Computed values

PBEsol run on BeZnTe2 (P-4m2), -1.6% uniaxial strain along [110] (remark: without LO-TO splitting) finished: maximum zone-center phonon frequency (no LO-TO splitting) = 475 cm⁻¹
HSE06 run on powellite (CaMoO4) (remark: without LO-TO splitting) finished: maximum zone-center phonon frequency (no LO-TO splitting) = 927 cm⁻¹; vs expt.: highest zone-centre phonon = 877 cm⁻¹ (Raman spectroscopy)
PBEsol run on K2MgHfTe4 (I-42m) (remark: without LO-TO splitting) finished: maximum zone-center phonon frequency (no LO-TO splitting) = 251 cm⁻¹
PBEsol run on SrAc2S2H4 (I4/mmm) (remark: without LO-TO splitting) finished: maximum zone-center phonon frequency (no LO-TO splitting) = 1005 cm⁻¹
PET-OMat-S (machine-learned potential) run on Ca2Pt2CoNiP4 (C222) (remark: without LO-TO splitting) finished: maximum zone-center phonon frequency (no LO-TO splitting) = 381 cm⁻¹
PET-OMAD-S+D3(BJ) (machine-learned potential) run on ordered In0.75Ga0.25P0.75As0.25 (Pm), (001)-plane biaxial strain: -2.25% (remark: without LO-TO splitting) finished: maximum zone-center phonon frequency (no LO-TO splitting) = 366 cm⁻¹
PBEsol run on MgHg4STe4 (I-4m2), at 1.5 GPa (remark: without LO-TO splitting) finished: maximum zone-center phonon frequency (no LO-TO splitting) = 278 cm⁻¹
HSE06 run on RbIF (I4/mmm) (remark: without LO-TO splitting) finished: maximum zone-center phonon frequency (no LO-TO splitting) = 254 cm⁻¹
r2SCAN run on Ba2AuAs (Fm-3m) (remark: without LO-TO splitting) finished: maximum zone-center phonon frequency (no LO-TO splitting) = 102 cm⁻¹
r2SCAN run on Ac4N2Se3 (C2/m), same cell size and shape as Ac4N2S3 (remark: without LO-TO splitting) finished: maximum zone-center phonon frequency (no LO-TO splitting) = 545 cm⁻¹
PBEsol run on K2TlAsCl6 (R3) (remark: without LO-TO splitting) finished: maximum zone-center phonon frequency (no LO-TO splitting) = 255 cm⁻¹
r2SCAN run on BeAg2SiS4 (I-4) (remark: without LO-TO splitting) finished: maximum zone-center phonon frequency (no LO-TO splitting) = 522 cm⁻¹
MACE-MPA-0 (machine-learned potential) run on SrB2SiO6 (R-3) (remark: without LO-TO splitting) finished: maximum zone-center phonon frequency (no LO-TO splitting) = 1205 cm⁻¹
PBEsol run on Ti2VBi (P4/mmm) (remark: without LO-TO splitting) finished: maximum zone-center phonon frequency (no LO-TO splitting) = 263 cm⁻¹
SevenNet-0 (machine-learned potential) run on LaCu2InO4 (P-3m1), (0001)-plane biaxial strain: +1.5% (remark: without LO-TO splitting) finished: maximum zone-center phonon frequency (no LO-TO splitting) = 737 cm⁻¹
HSE06 run on C54 TiGe2 (Fddd), -1.5% [001] uniaxial strain (remark: without LO-TO splitting) finished: maximum zone-center phonon frequency (no LO-TO splitting) = 339 cm⁻¹